{"compound": "PtSe6VZr", "space_group": "P3m1", "method": "r2SCAN+rVV10", "density of states within about 0.2 eV of the Fermi level [states/eV per atom]": 0.331, "spin polarisation near the Fermi level [%]": 67.30, "largest spin moment on one atom [μB]": 1.617}
{"compound": "H12MgO9Te", "space_group": "R3", "method": "DFT-LDA", "computed band gap [eV]": 4.12}
{"compound": "CdMnTe2", "space_group": "Cm", "system": "-2% biaxial strain in the (001) plane", "method": "DFT-LDA", "net magnetic moment [μB per atom]": 0.00}
{"compound": "H2O2Te", "space_group": "P4/mmm", "system": "using the TeO2F2 cell parameters", "method": "r2SCAN+D3(BJ)", "computed smallest direct gap [eV]": 2.390}
{"compound": "Ag3Sr", "space_group": "Pmmn", "method": "r2SCAN meta-GGA", "density [g/cm³]": 7.017, "mean distance to the nearest neighbour [Å]": 2.947, "lattice constant a [Å]": 4.763, "lattice constant b [Å]": 6.763, "lattice constant c [Å]": 6.042, "shortest distance from Ag to another atom [Å]": 2.822}
{"compound": "BrClILa", "space_group": "P-1", "method": "PET-OMat-S (machine-learned potential)", "formation energy [eV per atom]": -2.16}
{"compound": "InNbPt", "space_group": "P-62m", "system": "using the ZrPtIn cell parameters", "method": "r2SCAN meta-GGA", "density of states within about 0.2 eV of the Fermi level [states/eV per atom]": 1.159}
{"compound": "Pb2ZnSnTe4", "space_group": "P4/mmm", "system": "at 1 GPa", "method": "SOGGA", "density of states within about 0.2 eV of the Fermi level [states/eV per atom]": 0.222}
{"compound": "AgAl3CoNi", "space_group": "I4/mmm", "method": "vdW-DF3-opt1", "volume [Å³ per atom]": 13.0}
{"compound": "PRuTa", "space_group": "Pnma", "method": "BLYP", "density of states within about 0.4 eV of the Fermi level [states/eV per atom]": 0.361}
{"compound": "Cl6GaLu", "space_group": "C2", "system": "using the InGaCl6 cell parameters", "method": "HSE06+D3", "onset of strong absorption (10 per μm) [eV]": 5.451, "reflectance at 589 nm [%]": 8.363, "refractive index at 589 nm": 1.814, "extinction coefficient at 589 nm": 0.000, "refractive index at 193 nm": 2.012, "extinction coefficient at 193 nm": 0.219}
{"compound": "Li4MnTe4", "space_group": "I-42m", "method": "PBEsol+SOC", "net magnetic moment [μB per atom]": 0.34}
{"compound": "CoNi2Hg", "space_group": "P4/mmm", "system": "on the lattice of CoNi2Zn", "method": "PET-OMat-S (machine-learned potential)", "bulk modulus [GPa]": 311}
{"compound": "CuLa3N3", "space_group": "P4/mmm", "method": "vdW-DF-C09", "density of states within about 0.2 eV of the Fermi level [states/eV per atom]": 0.218}
{"compound": "Ga7N4P2Sb", "space_group": "R3m", "method": "PET-OMAD-S (machine-learned potential)", "elastic constant C11 [GPa]": 154.0, "elastic constant C12 [GPa]": 69.01, "elastic constant C13 [GPa]": 40.98, "elastic constant C33 [GPa]": 138.2, "elastic constant C44 [GPa]": -13.37}
{"compound": "Mn5W4", "space_group": "P-3m1", "method": "r2SCAN meta-GGA", "net magnetic moment [μB per atom]": 0.81}
{"compound": "MnCoGe", "space_group": "P63/mmc", "method": "WC", "net magnetic moment [μB per atom]": 0.96, "experiment": "saturation moment per atom = 0.9267 μB (hexagonal Ni2In-type, literature measurement)"}
{"compound": "Ag12Sn3Sb", "space_group": "Fmm2", "method": "SOGGA", "computed band gap [eV]": 0.00}
{"compound": "FeMn7", "space_group": "Fm-3m", "method": "DFT (PBEsol)", "Poisson's ratio (Hill average)": 0.289, "longitudinal speed of sound in a polycrystal [km/s]": 7.627, "transverse speed of sound in a polycrystal [km/s]": 4.154, "elastic Debye temperature [K]": 634.3}
{"compound": "KLiCdO2", "space_group": "C2/m", "method": "r2SCAN meta-GGA", "formation energy [eV per atom]": -1.50}
{"compound": "Co6Al2BC", "space_group": "R-3m", "method": "PET-OMat-S (machine-learned potential)", "lowest optical phonon at the zone centre (negative if imaginary) [cm⁻¹]": 73.29}
{"compound": "lanthanum orthoarsenate (LaAsO4)", "space_group": "I4_1/amd", "system": "using the LaVO4 cell parameters", "method": "DD-r2SCANH", "computed band gap [eV]": 7.49}
{"compound": "Hg3Pb3S2Se4", "space_group": "Cm", "method": "SevenNet-l3i5 (machine-learned potential)", "shear modulus (Hill average) [GPa]": 5.41, "Young's modulus (Hill average) [GPa]": 15.13, "Poisson's ratio (Hill average)": 0.399, "longitudinal speed of sound in a polycrystal [km/s]": 2.184, "transverse speed of sound in a polycrystal [km/s]": 0.896, "elastic Debye temperature [K]": 94.20}
{"compound": "BrIO8Rb2", "space_group": "I-4m2", "system": "under 2.5 GPa pressure", "method": "HSE06 hybrid DFT", "computed smallest direct gap [eV]": 4.705}